Computed values

Crystal	Space group	Case	expt.	Method	Result
chalcopyrite silver gallium diselenide(110) surface	I-42d	-	-	the study of adsorption in HSE06+D4 (starting from r2SCAN+rVV10's structures)	O adsorption energy (HSE06+D4) 2.02 eV; S adsorption energy (HSE06+D4) 0.60 eV; E_ads(O) − E_ads(S) (HSE06+D4) 1.42 eV
CaSn2Ru(SO4)6	R3	-	-	HSEsol	volume per atom 13.8 A^3/atom
S2 Ta9 Ti2	I4/mmm	-	-	r2SCAN	K0 87 GPa
Pt3 Te8(10-12) surface	P-3m1	-	-	r2SCAN	surface energy σ 0.29 J/m2
Cu1 Ge1 Pt14(201) surface	P-1	-	-	r2SCAN	work function Φ 5.58 eV
cubic cerium(IV) oxide	-	-	formation enthalpy = -1090.3 kJ/mol (fluorite, 298.15 K)	r2SCAN	formation energy per atom -3.72 eV atom⁻¹
B1 Be1 Ti1	P63/mmc	-	-	r2SCAN	volume per atom 9.7 A^3/atom
Ge3 Rh5(041) surface	Pbam	-	-	r2SCAN	surface energy σ 1.61 J/m2
O15 Ti8	C2/m	-	-	PBEsol	ρ 4.06 g/cm3; ΔE vs. competing phases 9 meV per atom; DOS at the Fermi level 0.24 per eV per atom
Hf4 N3 P2	R-3m	-	-	r2SCAN	K0 199 GPa
Cd1 O2 Tl2	P-3m1	-	-	HSE06	computed energy band gap 1.18 eV
lithium calcium germanate	I-42m	-	-	HSE06	computed minimum direct band gap 6.23 eV; computed fundamental gap including spin–orbit effects 6.18 eV
Au2 Bi3 La5 Sb2	P-3m1	-	-	r2SCAN+rVV10	formation energy per atom -1.17 eV atom⁻¹
Ag1 Cu4 Lu1	F-43m	-	-	LDA	formation energy per atom -0.26 eV atom⁻¹
As3 In1 O9	Pna21	-	-	derived from HSE06, and from the study of self-trapping (r2SCAN, with the carrier's self-interaction removed), with any spin-orbit correction	computed energy gap, corrected for any spin-orbit coupling, minus the depth of the self-trapped hole (STH) state measured from the VBM 2.32 eV
N3 Ti1 Zr2	I4/mmm	-	-	r2SCAN	volume per atom 11.3 A^3/atom
As2 Sn1 Sr1	R-3m	-	-	r2SCAN+rVV10	formation energy per atom -0.60 eV atom⁻¹
F6 In1 Ta1	Ia-3	-	-	r2SCAN	equilibrium morphology flatness 1; Wulff shape elongation 1; sphericity (Wulff construction) 0.90
vanadia	C2	-	V2O5 (orthorhombic, Pmmn): optical gap = 2.2 eV (single crystal, optical absorption edge)	HSE06	computed energy band gap 2.41 eV
Sr3ZrO5	P4/mbm	-	-	r2SCAN+rVV10	K0 112 GPa
Nb2 S6 Ti1	P-3m1	-	-	vdW-DF3-opt2	volume per atom 18.6 A^3/atom
Mg2CoCuSb2	P-4m2	(001) surface	-	RPBE	energy of hydrogen adsorption with the revised Perdew–Burke–Ernzerhof (RPBE) functional -0.21 eV
Al2 As2 Br2 Ga1 Li3 Te2	P-4m2	-	-	r2SCAN+rVV10	computed energy band gap 1.79 eV
Zr2VRe3	R-3m	-	-	r2SCAN	shear modulus G 72 GPa; modulus of elasticity in tension 195 GPa
Cu1 La3 Mg3 Ni2(21-31) surface	P-62m	ISPIN = 1	-	r2SCAN	surface energy σ 0.99 J/m2
Bi1 Ca1 Ga1 Mn2 O8	P21/m	-	-	r2SCAN+rVV10	ρ 5.96 g/cm3; ΔE vs. competing phases 35 meV per atom; cohesion energy 5.06 eV atom⁻¹
AlIrCl6	Fdd2	-	-	r2SCAN+rVV10	formation energy per atom -1.32 eV atom⁻¹
Bi2 Ca2 O7(10-1) surface	C2/c	-	-	r2SCAN	surface energy σ 0.88 J/m2
molybdenum sesquioxide	R-3c	element: Mo	-	PBEsol+U+V (U and V by linear response)	maximum local magnetic moment (PBEsol+U+V) 1.69 Bohr magnetons
KNiH9C2O10(010) surface	P-1	-	-	r2SCAN+U	IP 5.35 eV
Ru5 Sc4 W1	P4/m	-	-	r2SCAN	volume per atom 16.0 A^3/atom
HfZrO4	P21/c	-	Hf0.5Zr0.5O2 (orthorhombic Pca2_1 (ferroelectric), Pca21): static permittivity = 32 (film, 10 nm, 300 K, capacitance-electric field measurement)	r2SCAN	total (electronic + ionic) dielectric constant 22.3